Compound, Symmetry, System, measured, Functional, Remark, Result
MgHgZnTe3, Cm, "(010) surface, 6.7 Å film", -, HSE06, -, calculated minimum direct band gap 2.369 eV
MgHfPtZn, "F-43m, No. 216", -, -, r2SCAN, -, formation enthalpy -0.68 eV/atom
P2Se, "P2_1/m, No. 11", "lead dopant on a phosphorus site (next to 3 P), 1 in every 16 substituted", -, HSE06+D3(BJ), -, calculated max. energy gap near E_F 0.432 eV; calculated E_LUMO − E_HOMO 0.000 eV
PtSnMoS6, P312, -, -, r2SCAN, doubtful: the gap is so narrow that the bands may be inverted, hole effective mass (harmonic mean over directions) 0.660 m_e
Sr2Pd4SnSb3, P-4m2, "neutral Sb vacancy (5-fold site), 30-atom cell", -, PBEsol, -, DOS within ~0.4 eV of E_F 0.503 states/eV per atom
NiGaSn, "F-43m, No. 216", "silicon dopant on a gallium site, 1 in every 8 substituted", -, HSE06, -, DOS within ~0.4 eV of E_F 0.270 states/eV per atom
PtCu3(0001) slab, "P6_3/mmc, No. 194", 6.3 Å thick film, -, BLYP, doubtful: it includes the strain energy of another functional's geometry, surface energy 1.05 J m⁻²
In2AlAs2Sb, P1, "neutral As vacancy (site 3 of 4), 24-atom cell", -, HSE06, -, calculated E_LUMO − E_HOMO 0.000 eV
TiMo3Se2Te6, "P3m1, No. 156", "chlorine dopant on a tellurium site (site 1 of 6), 1 in every 18 substituted", -, LDA, doubtful: it includes the strain energy of another functional's geometry, ΔE_sub -0.29 eV
V4Mo3Fe, "P4/mmm, No. 123", "neutral vanadium vacancy (8-fold site), supercell size: 32 atoms", -, r2SCAN, doubtful, DOS within ~0.4 eV of E_F 0.774 states/eV per atom; spin polarization near the Fermi level 10.60 %; total magnetic moment per cell 1.163 μ_B; largest on-site spin moment 2.492 μ_B
Zr4FeGa, "P4/mcc, No. 124", "neutral zirconium vacancy, supercell size: 24 atoms", -, PBEsol, -, DOS within ~0.4 eV of E_F 1.209 states/eV per atom
Y4Ni8AlGaGe6, "I-42m, No. 121", -, -, PBEsol, -, formation enthalpy -0.76 eV/atom
Cu3NiTe4, "P-43m, No. 215", "bromine dopant on a tellurium site, 1 in every 16 substituted", -, r2SCAN, doubtful: it includes the strain energy of another functional's geometry, ΔE_sub -0.63 eV
SrCa2Ir, Cmcm, "(001) surface, 18.4 Å film", -, r2SCAN, -, surface energy 0.48 J m⁻²
Fe3CoNi, R3m, "(11-20) surface, 3.7 Å film", -, r2SCAN, not the ground state, work function φ 3.92 eV
PuMn2Si2, "I4/mmm, No. 139", -, -, PBEsol+SOC, -, DOS within ~0.2 eV of E_F 1.431 states/eV per atom; largest on-site spin moment 4.256 μ_B; maximum absolute local orbital moment 2.791 μ_B
In6AlP5Sb2, "R3m, No. 160", -, -, r2SCAN, -, length of lattice vector a 4.255 Å; unit-cell edge length c 73.60 Å
NbFeNi2(100) slab, "I4/mmm, No. 139", 3.6 Å thick film, -, PBEsol, -, DOS within ~0.2 eV of E_F 1.157 states/eV per atom; spin polarization near the Fermi level -4.97 %; largest on-site spin moment 1.821 μ_B
Nb3Ir, Pm-3n, "Fe substituting for Ir, 1 in 8", -, HSE06, -, DOS within ~0.4 eV of E_F 0.455 states/eV per atom
Ti4VIr3, I4/mmm, "(100) surface, 8.7 Å film", -, r2SCAN, -, work function φ 4.40 eV
Co2AlSi2, "P-3m1, No. 164", "titanium dopant on an aluminum site, 1 in every 6 substituted", -, r2SCAN+SOC, doubtful: it includes the strain energy of another functional's geometry, ΔE_sub 0.02 eV
Ge (germanium), "I4/mmm, No. 139", -, Ge (Fd-3m): volume = 22.63 Å³/atom (diffraction), Tersoff (force field), -, volume per atom 24.2 A^3/atom
ZrNbFe2P2, Pmn21, -, -, PET-OMat-S (machine-learned potential), -, formation enthalpy -0.98 eV/atom
Pd2AgGa, "P4/mmm, No. 123", -, -, HSE12s, -, DOS within ~0.2 eV of E_F 0.241 states/eV per atom; average band velocity magnitude at E_F 10.44 10⁵ m/s
Rb2CuTaSe4, "Fddd, No. 70", -, -, HISS, -, calculated minimum direct band gap 3.382 eV
Ga6Al3As5TeSb3, "P3, No. 143", dopants on mutually distant sites, -, PBEsol, -, E(pair) − E(isolated defects) -0.041 eV
Sc6TeO12, R-3, "Ga substituting for Sc, 1 in 12", -, r2SCAN+rVV10, doubtful: the cell isn't fully relaxed, ΔE_sub 5.05 eV
L12 Ni3In, -, "calcium dopant on a nickel site, 1 in every 24 substituted", -, r2SCAN+rVV10, -, ΔE_sub 1.32 eV
ordered ZnSe0.5Te0.5, "R3m, No. 160", "neutral zinc-on-tellurium antisite, supercell size: 28 atoms", "undoped ZnSe0.5Te0.5 (alloy, F-43m): band gap = 2.12 eV", PBEsol, -, calculated max. energy gap near E_F 0.748 eV; calculated E_LUMO − E_HOMO 0.199 eV
Rh8Al, I4/mmm, "(110) surface, 17.0 Å film", -, PET-OMAD-S (machine-learned potential), -, surface energy 2.47 J m⁻²
AgInTeSe, I212121, -, -, HSE06, -, calculated energy gap 0.98 eV
Y2ScN3(11-20) slab, "P-3m1, No. 164", 8.4 Å thick film, -, r2SCAN+SOC, -, electron affinity (EA) 2.39 eV